Computed values

- tetramanganese nitride (Pm$\bar{3}$m), uniaxial strain ∥ [111]: +1.6%: HSE06 magnetic moment 3.07 μB/atom [measured: unstrained Mn4N (Pm-3m): saturation moment per atom 0.228 μB (powder, 77 K, Faraday balance)]
- orthorhombic-I hafnium oxide, uniaxial strain ∥ [100]: -1%: PET-OMAD-S (machine-learned potential) energy relative to the unstrained cell 1.081 meV/atom, uniaxial stress, positive in tension -3.173 GPa
- aluminum tetraoxycarbide (Cmc2$_{1}$), +6.75% [010]/[100] shear strain: GGA-PBEsol median energy of the optical transitions 8.752 eV, energy relative to the unstrained cell 10.73 meV/atom, shear stress 4.091 GPa
- YInCl6 (C2/c): HSE06+D3(BJ) calculated smallest direct gap 5.012 eV
- lithium tantalate (Pnma): HSE06+BSE binding energy of the lowest direct exciton 0.481 eV, refractive index at 589 nm with excitons 2.251 [measured: LiTaO3 (R3c): refractive index 2.18 (single crystal, at 633 nm, listed as n0)]
- Cu$_{4}$AuHf (F$\bar{4}$3m): SCAN (remark: doubtful: it includes the strain energy of another functional's geometry) formation energy -0.33 eV/atom
- AgCuMgI$_{4}$ (Ama2): GGA-PBEsol hole mass (harmonic mean over directions) 0.779 m_e, energy relative to the I-4 order 6.171 meV/atom
- alpha-molybdenum monoboride, at p = 6 GPa: SCAN+rVV10 density of states within about 0.2 eV of the Fermi level 0.297 states/eV per atom
- ordered Sn$_{0.5}$Ge$_{0.5}$Pb$_{2}$ (P$\bar{3}$m1), at p = 1 GPa: PET-OMAD-S (machine-learned potential) volume 35.8 Å³/atom
- Au$_{2}$Ni (I4/mmm): r²SCAN (remark: doubtful: two programs disagree under PBEsol) lattice constant a 2.901 Å, lattice constant c 10.82 Å
- CoPd7Pt (Imm2), spins alternating (110) planes: GGA-PBEsol volume 14.2 Å³/atom
- Ga$_{2}$In$_{3}$N$_{3}$Sb$_{2}$ (Imm2): SevenNet-0 (machine-learned potential) bulk modulus 41 GPa